[r2SCAN+D4] lutetium monosilicide [Cmcm]: average volume per atom = 19.7 Å3/atom
[r2SCAN+D4] Cs2TlAgBr6 [Fm-3m]: average volume per atom = 34.2 Å3/atom
[MACE-MPA-0 (a learned potential that was trained on PBE), at its own relaxed structure and not DFT's] CeRh3 [Pm-3m]: average volume per atom = 16.9 Å3/atom [measured: volume 16.28 Å³/atom (diffraction)]
[DFT-LDA] strontium dioxide [I4/mmm]: average volume per atom = 13.0 Å3/atom [measured: volume 13.76 Å³/atom (diffraction)]